According to r2SCAN, K2In2IBr5 (P1) has a ΔE_f of -1.41 eV atom⁻¹.

According to HSE06, Cu2ZnSnS2Se2 (No. 42) has a ΔE_f of -0.55 eV atom⁻¹.

At the optPBE-vdW level, Au2SnBi (Cm) (remark: doubtful: it includes the strain energy of another functional's geometry) shows a ΔE_f of -0.09 eV atom⁻¹.

At the PET-OMat-S (machine-learned potential) level, Au3PdSn3 (R-3) shows a ΔE_f of -0.17 eV atom⁻¹.

At the RPA@r2SCAN level, beta-InSe (No. 194) (started as P63/mmc) shows a ΔE_f of -0.62 eV atom⁻¹. In the lab, InSe (phase not stated) shows a formation enthalpy of -28.2 kcal/mol (298 K, combustion calorimetry).

At the PBEsol level, RuMo4Ni (No. 156) shows a ΔE_f of 0.25 eV atom⁻¹.

According to r2SCAN+rVV10, SnNi3 (No. 139) has a ΔE_f of -0.12 eV atom⁻¹. In experiments on SnNi3 (P63/mmc), the formation enthalpy is -93.8 kJ/mol.

According to r2SCAN, ordered Zn0.2Hg0.8Se0.4Te0.6 (No. 8) has a ΔE_f of -0.29 eV atom⁻¹.

At the TM level, MnCr2PbSe6 (No. 146) (remark: doubtful: it includes the strain energy of another functional's geometry) shows a ΔE_f of -0.42 eV atom⁻¹.

According to WC, SrCo3O4 (No. 65) (remark: doubtful: it includes the strain energy of another functional's geometry) has a ΔE_f of -1.26 eV atom⁻¹.

At the PET-OMat-S (machine-learned potential) level, TiNb2In (No. 131) shows a ΔE_f of -0.03 eV atom⁻¹.

According to PET-OMat-S (machine-learned potential), ordered PbSnS0.5Te1.25Se0.25 (No. 10) has a ΔE_f of -0.39 eV atom⁻¹.

At the r2SCAN level, KTmO2 (No. 166) shows a ΔE_f of -2.90 eV atom⁻¹.

At the SevenNet-0 (machine-learned potential) level, Cr2Ir3Cu (No. 123) shows a ΔE_f of -0.12 eV atom⁻¹.

According to PBEsol, TaRh2 (No. 71) has a ΔE_f of -0.42 eV atom⁻¹.

According to PBEsol, Ag2Cu4Al (No. 160) has a ΔE_f of 0.05 eV atom⁻¹.